Computed values

MnO3Ti-II; r2SCAN+U, with HSE06's ε∞; static dielectric constant 29.5 [experiment: MnO3Ti (R-3): static permittivity = 20.4 (ceramic, at microwave frequency)]
tetragonal AgBTe2 in I-42d, no. 122; HSE06+D3; static dielectric constant 10.1
monoclinic F8K4Nb3O8Ta in P2/c, no. 13; r2SCANh; static dielectric constant 81.5
triclinic Bi2O5Te in P1, no. 1; r2SCAN+rVV10; static dielectric constant 34.7 [experiment: Bi2O5Te (Aem2): static permittivity = 62 (single crystal, along a, 295 K, AC dielectric measurement)]
rhombohedral Ga2LaO6Y in R3, no. 146; r²SCAN; static dielectric constant 24.4
Li5US5 in C2/m; r2SCAN, with HSE06's ε∞; static dielectric constant 16.7
orthorhombic AlInP2 in Pna21, no. 33; HSEsol; static dielectric constant 10.6
orthorhombic AlN2Sc in Pna21, no. 33; r²SCAN; static dielectric constant 11.9
CaAlO(BO3) in Ccc2; r²SCAN; static dielectric constant 6.5
monoclinic HfLi2N4W in Pc, no. 7; r²SCAN; static dielectric constant 14.9
monoclinic B2BeS4 in Pc, no. 7; r²SCAN; static dielectric constant 7.5
monoclinic CsF2NbO2 in Pc, no. 7; r²SCAN; static dielectric constant 15.8
Ca4Ti3O10 in Pbca; r²SCAN; static dielectric constant 177.5
triclinic Al6As2BiGa4Sb7 in P1, no. 1; r2SCANh; static dielectric constant 12.7
langbeinite-type Mg2O12S3Tl2; HSE06; static dielectric constant 10.6
rhombohedral BFO4S in R3, no. 146; r²SCAN; static dielectric constant 4.0